Computed values

When zinc-blende manganese selenide (F-43m) is calculated with r²SCAN+rVV10, the formation energy is -0.9 eV/atom. Experimentally, MnSe (Fm-3m) has a formation enthalpy of -156 kJ/mol (give or take 0.054, at 298 K, by Knudsen effusion).

When Fr4MnCl6 (R-3c) is calculated with r²SCAN+U, the shear modulus is 8 GPa and the Young's modulus is 20 GPa.

We ran HSE06 on LiTaSi2N4 (P63/mmc) and found that its calculated band gap is 0.0 eV.

We ran r²SCAN+rVV10 on Zn3NiS5 (Cmc21) and found that its calculated least direct gap is 1.34 eV.

When sulfur (C2) is calculated with r²SCAN+rVV10, harmonic, the lowest optical phonon at Γ (negative if imaginary) by r2SCAN is 62 cm⁻¹, the highest phonon at Γ without the LO shift by r2SCAN is 475 cm⁻¹, the lowest phonon among the waves that double the cell (negative if imaginary) by r2SCAN is -29 cm⁻¹, the most imaginary phonon (negative, or 0 if there is none) by r2SCAN is -29 cm⁻¹ and the top of the phonon spectrum by r2SCAN is 480 cm⁻¹. Experimentally, S (Fddd) has a highest zone-centre phonon of 476.8 cm⁻¹ (vibrational spectroscopy below 20 K).

We ran r²SCAN+rVV10 on FeSc2TaS6 (C2/m) and found that its net magnetic moment is 0.0 μB/atom.

We ran r²SCAN+rVV10 on Co2GeTe5 (P63/mmc) (remark: the magnetic order is undecided) and found that its net magnetic moment is 0.0 μB/atom.

We ran PBEsol on NbVMn4 (F-43m) and found that its density is 8.33 g/cm³, its energy above competing phases is 71 meV/atom and its states at Fermi level is 1.91 per eV per atom.